First-principles data

formula, space group, system, method, remark, result, measured
orthorhombic MgSiO3 perovskite, -, -, DFT-r2SCAN, -, computed widest band gap in the vicinity of the Fermi level 6.819 eV; computed occupied-unoccupied gap 6.819 eV, "MgSiO3 (enstatite, Pbca): band gap = 8.8 eV (300 K, normal-incidence specular reflectance)"
21R-SiC, -, -, PBEsol+D3(BJ), -, computed widest band gap in the vicinity of the Fermi level 1.737 eV; computed occupied-unoccupied gap 1.737 eV, "band gap = 2.86 eV (21R, 4.2 K, indirect, exciton gap (exciton binding energy not added))"
ilmenite-type MgGeO3, -, -, r²SCAN+D3(BJ)-ATM, -, computed widest band gap in the vicinity of the Fermi level 4.924 eV; computed occupied-unoccupied gap 4.924 eV, "MgGeO3 (Pbca): optical gap = 5.68 eV (polycrystal, 295 K, diffuse reflectance)"
Zn4Cd3S3Te4, No. 160, "As dopant on a Te site (As_Te) (next to 1 Cd and 3 Zn), site fraction 1/12", DFT-HSE06, "doubtful: the run may have ended in a false, metastable or unconverged electronic or spin state", computed widest band gap in the vicinity of the Fermi level 0.671 eV; computed occupied-unoccupied gap 0.000 eV; cell spin magnetic moment 0.000 μ_B; maximum local spin moment 0.097 μ_B, -
wolframite-type ScTaO4, P2/c, "Lu substituting for Ta, 12.5% Lu", WC, -, computed widest band gap in the vicinity of the Fermi level 3.632 eV; computed occupied-unoccupied gap 0.019 eV, -
Na4MgSi2Se6, C2, "P substituting for Si, 1 in 4", DFT-HSE06, -, computed widest band gap in the vicinity of the Fermi level 1.986 eV; computed occupied-unoccupied gap 0.000 eV, undoped Na4MgSi2Se6 (C2): band gap = 2.85 eV (UV-vis-NIR diffuse reflectance)
NaLaNiWO6, P21/m, -, DFT-r2SCAN, -, computed widest band gap in the vicinity of the Fermi level 2.357 eV; computed occupied-unoccupied gap 2.357 eV, -
CdAg4Ge2S7, No. 9, "Cl dopant on a S site (Cl_S) (site 6 of 7), site fraction 1/14", GW (G0W0 from r²SCAN), -, computed widest band gap in the vicinity of the Fermi level 0.915 eV; computed occupied-unoccupied gap 0.915 eV, -
TlSn2Br5, Fmmm, "Pb substituting for Tl, 1 in 4", DFT (LDA), -, computed widest band gap in the vicinity of the Fermi level 2.176 eV; computed occupied-unoccupied gap 0.000 eV, -
Rb3NaBe2F8, P-3m1, "neutral F vacancy (5-fold site), 28-atom cell", DD-r²SCANH, -, computed widest band gap in the vicinity of the Fermi level 7.153 eV; computed occupied-unoccupied gap 3.531 eV; cell spin magnetic moment 1 μ_B; maximum local spin moment 0.049 μ_B, -
CuLa2CsSe4, No. 63, "neutral La self-interstitial (La_i), supercell of 32 atoms", r²SCAN+D3(BJ)-ATM, "doubtful: the moment doesn't fit the electron count, so bands are partly filled on this k-mesh", computed widest band gap in the vicinity of the Fermi level 0.761 eV; computed occupied-unoccupied gap 0.000 eV, -
ordered Mg0.25Cd0.75O, No. 65, "neutral missing Mg atom (v_Mg), supercell of 32 atoms", DFT-r2SCAN, "doubtful: the moment doesn't fit the electron count, so bands are partly filled on this k-mesh", computed widest band gap in the vicinity of the Fermi level 0.799 eV; computed occupied-unoccupied gap 0.000 eV, -
stannite-type ZnCu2GeS4, -, "As dopant on a Ge site (As_Ge), site fraction 1/5", DFT-PBEsol, -, computed widest band gap in the vicinity of the Fermi level 0.451 eV; computed occupied-unoccupied gap 0.000 eV, "undoped ZnCu2GeS4 (stannite, I-42m): band gap = 2.25 eV (300 K, direct)"
Ca2CdAs2, Cmc21, -, mBEEF, -, computed widest band gap in the vicinity of the Fermi level 1.386 eV; computed occupied-unoccupied gap 1.386 eV, band gap = 1.0 eV (UV/vis absorption)
layered RhLiO2, -, -, DFT-r2SCAN, -, computed widest band gap in the vicinity of the Fermi level 1.847 eV; computed occupied-unoccupied gap 1.847 eV, -
PbCsBr3, No. 167, -, DSH, -, computed widest band gap in the vicinity of the Fermi level 3.198 eV; computed occupied-unoccupied gap 3.198 eV, -
ordered Sc0.125Ga0.5Al0.375N, No. 8, "neutral missing Al atom (v_Al) (site 1 of 3), supercell of 32 atoms", M06-SX, "doubtful: the cell, or its vacuum, may be too small for this result", computed widest band gap in the vicinity of the Fermi level 2.513 eV; computed occupied-unoccupied gap 2.513 eV; cell spin magnetic moment 1 μ_B; maximum local spin moment 0.394 μ_B, -
Ba3In2P4, C2/c, "As substituting for P (site 1 of 2), 1 in 16", DD-RSH-CAM, -, computed widest band gap in the vicinity of the Fermi level 1.872 eV; computed occupied-unoccupied gap 1.872 eV, -
CaGeO3 perovskite, No. 62, "Br dopant on an O site (Br_O) (5-fold site), site fraction 1/24", DFT-PBEsol, -, computed widest band gap in the vicinity of the Fermi level 1.777 eV; computed occupied-unoccupied gap 0.000 eV, -
ordered Cd0.25Zn0.75S0.75Se0.25, No. 156, -, DFT-HSE06, -, computed widest band gap in the vicinity of the Fermi level 2.491 eV; computed occupied-unoccupied gap 2.491 eV, -
Ag2HgGeS2Se2, C2, -, HISS, -, computed widest band gap in the vicinity of the Fermi level 1.334 eV; computed occupied-unoccupied gap 1.334 eV, -
hexagonal CdSe, -, "Zn dopant on a Cd site (Zn_Cd), site fraction 1/18", r²SCAN+rVV10, -, computed widest band gap in the vicinity of the Fermi level 1.112 eV; computed occupied-unoccupied gap 1.112 eV, undoped CdSe (P63mc): band gap = 1.7 eV (bulk)
pyrochlore-type In2Si2O7, -, "Se dopant on an In site (Se_In), site fraction 1/8", DFT-PBEsol, doubtful: the cell isn't fully relaxed, computed widest band gap in the vicinity of the Fermi level 1.348 eV; computed occupied-unoccupied gap 0.580 eV, -
ordered Cs1.5Rb0.5S, No. 115, -, r²SCAN+rVV10, -, computed widest band gap in the vicinity of the Fermi level 2.138 eV; computed occupied-unoccupied gap 2.138 eV, -
γ-GaSe, No. 160, "Rh dopant on a Se site (Rh_Se) (site 2 of 2), site fraction 1/14", rVV10, -, computed widest band gap in the vicinity of the Fermi level 0.550 eV; computed occupied-unoccupied gap 0.000 eV, undoped GaSe (R3m): band gap = 2.0 eV
Zn4S2SeTe, Pm, "Al substituting for Zn (next to 3 S and 1 Se), under -2.4% of biaxial strain in the (001) plane ({10-10} on the underlying hexagonal axes), 25% Al", DFT-HSE06, -, computed widest band gap in the vicinity of the Fermi level 0.585 eV; computed occupied-unoccupied gap 0.000 eV, -
Pb3O4, No. 135, "Se dopant on an O site (Se_O) (site 2 of 2), site fraction 1/16", DD-RSH-CAM, -, computed widest band gap in the vicinity of the Fermi level 2.528 eV; computed occupied-unoccupied gap 2.528 eV, "undoped Pb3O4 (red lead, P42/mbc): band gap = 2.14 eV"
NiHgF6, R-3, "neutral Hg vacancy, 32-atom cell", r²SCAN+rVV10, -, computed widest band gap in the vicinity of the Fermi level 1.362 eV; computed occupied-unoccupied gap 0.000 eV, -
In5RbS8, No. 12, "Se dopant on a S site (Se_S) (site 4 of 4), site fraction 1/16", r²SCAN+SOC, -, computed widest band gap in the vicinity of the Fermi level 1.826 eV; computed occupied-unoccupied gap 1.826 eV, -
Ba3SeO6, No. 148, "neutral missing O atom (v_O), supercell of 30 atoms", DD-RSH-CAM, -, computed widest band gap in the vicinity of the Fermi level 4.324 eV; computed occupied-unoccupied gap 4.324 eV, -
Ca3Na6Ge3Se2Br16, No. 1, far configuration, r²SCAN0, -, computed widest band gap in the vicinity of the Fermi level 3.304 eV; computed occupied-unoccupied gap 3.304 eV, -
ordered Cd0.5Zn0.5Se0.25Te0.75, No. 5, -, DFT-PBEsol, -, computed widest band gap in the vicinity of the Fermi level 0.764 eV; computed occupied-unoccupied gap 0.764 eV, -